Q: What does DFT (PBEsol) give for Pb2SnTiO6 (space group Fm-3m) (at 1.5 GPa)?
A: The m_e* is 0.28 m_0.

Task: estimate the DFT (r2SCAN) result for WMo₂N₃ (space group Cmc2₁, no. 36) (under 2.5 GPa pressure).
Answer: distance from nitrogen to the furthest atom in its first coordination sphere 2.193 angstrom and ΔV/V_0 -0.670 %

Q: What does MEAM (force field) give for fcc Ir (space group Fm-3m) (+0.75% biaxial strain in the (111) plane)?
A: The mean atomic volume is 14.3 A^3/atom.
Experiment gives unstrained Ir (Fm-3m) a volume of 14.15 Å³/atom (diffraction).

Q: What does DFT (r2SCAN) give for HfZr2TiSe8 (space group P-4m2)?
A: The calculated energy band gap is 0.37 eV.

Task: estimate the DFT (r2SCAN) result for a sheet of HfSnS4 (on the lattice of TiSnS4).
Answer: ionization potential 6.68 eV

Q: What does DFT (PBEsol) give for Ti₂HfCN₂ (space group P3m1, no. 156) (+3% [0001] uniaxial strain)?
A: The density of states N(E) averaged over approximately E_F ± 0.4 eV is 0.350 states/eV per atom.

Q: What does DFT (PBE) give for a sheet of CaH₄ZnO₄ (both in-plane lattice constants changed by -1%)?
A: The energy relative to the unstrained structure is 1.228 meV per atom and the mean in-plane stress (σ_xx + σ_yy)/2 (negative in compression) is -0.711 N/m.

Q: What does DFT (r2SCAN) give for PbCdSeTe (space group R3m, no. 160)?
A: The mean atomic volume is 28.7 A^3/atom.

Task: estimate the SevenNet-l3i5 (machine-learned potential) result for Sn₂Si₃C₂Ge₃ (space group R3m, no. 160) (remark: doubtful: it relaxed to a cell whose proportions differ from the given one's by over 8%).
Answer: lowest zone-center optical phonon frequency (negative if imaginary) 25.09 cm⁻¹

Task: estimate the Tersoff (force field) result for 2H-Ge (-1.6% biaxial strain parallel to (101̄0)) (remark: without LO-TO splitting).
Answer: ω_max(Γ) 344 cm⁻¹
Measurements on unstrained Ge (4-layer polytype, P63/mmc) find a highest zone-centre phonon of 299 cm⁻¹ (powder, Raman).

Q: What does PET-OMAD-S (machine-learned potential) give for WMo₃N₄ (space group P6̄m2, no. 187)?
A: The arithmetic mean of the Voigt and Reuss shear moduli is 196.8 GPa, the E_Hill is 497.0 GPa, the elastic stiffness constant C11 is 560.0 GPa, the elastic stiffness constant C12 is 217.6 GPa, the elastic stiffness constant C13 is 230.2 GPa and the elastic stiffness constant C33 is 678.6 GPa.

Q: What does r2SCAN+D3(BJ) give for TaWMo2Se8 (space group Pmm2) (+2.25% biaxial strain in the (010) plane, other dimensions held)?
A: The average distance from each atom to its closest neighbor is 2.554 angstrom, the shortest W–X distance (X in the first shell) is 2.548 angstrom and the distance from tungsten to the furthest atom in its first coordination sphere is 2.557 angstrom.

Q: What does PBE+D3 give for HgZnS₂ (space group P3m1, no. 156)?
A: The calculated energy band gap is 0.46 eV.

Task: estimate the Stillinger-Weber (force field) result for Cd₅SeTe₄ (space group Imm2, no. 44).
Answer: mean atomic volume 32.6 A^3/atom

Task: estimate the HSE06@PBE result for Ca₂LaRuO₆ (space group R3̄, no. 148) (at the lattice parameters of Ba₂LaRuO₆).
Answer: net magnetic moment μ 0.30 μB per atom

Q: What does DFT (PBEsol) give for BaCaW₂O₈ (space group I4̄, no. 82) (under 15 GPa pressure)?
A: The m_e* is 2.10 m_0.

Task: estimate the DFT (r2SCAN) result for NbVC₂ (space group R3̄m, no. 166) (at the lattice parameters of ZrVC₂).
Answer: density of states N(E) averaged over approximately E_F ± 0.2 eV 0.457 states/eV per atom and mean Fermi speed 4.592 10⁵ m/s

Task: estimate the DFT (PBEsol) result for SnPbZrTiO₆ (space group Imm2, no. 44).
Answer: formation energy -2.47 eV/atom

Task: estimate the PET-OMat-S (machine-learned potential) result for K₃BaSe₂I (space group P4/mmm, no. 123).
Answer: elastic stiffness constant C44 3.30 GPa, ν_VRH 0.318, polycrystalline longitudinal sound velocity 3.171 km s⁻¹, transverse sound velocity v_t of the polycrystalline aggregate 1.637 km s⁻¹ and Debye temperature from elastic wave velocities 154.2 K

Task: estimate the DFT-LDA result for Ga₂AlN₂Sb (space group P3m1, no. 156) (remark: doubtful: the cell is unstable against strain in DFT).
Answer: elastic stiffness constant C11 212.4 GPa, elastic stiffness constant C12 89.20 GPa, elastic stiffness constant C13 26.17 GPa, elastic stiffness constant C33 86.73 GPa and elastic stiffness constant C44 -36.48 GPa

Q: What does rev-vdW-DF2 give for beta-SnSe (space group Cmcm) (+0.75% biaxial strain in the (010) plane)?
A: The energy relative to the unstrained structure is 1.091 meV per atom and the average in-plane normal stress (+ tensile, − compressive) is 0.890 GPa.

Q: What does DFT (PBE) give for Ca₂TiPbO₆ (space group Fm3̄m, no. 225)?
A: The formation energy is -2.26 eV/atom.

Q: What does PBE+D4 give for AuSbCl₂I₂ (space group P3m1, no. 156) (under 3 GPa pressure)?
A: The density of states N(E) averaged over approximately E_F ± 0.2 eV is 0.535 states/eV per atom.

Q: What does DFT-LDA give for Zr₃InN₄ (space group Pm3̄m, no. 221)?
A: The formation energy is -1.52 eV/atom.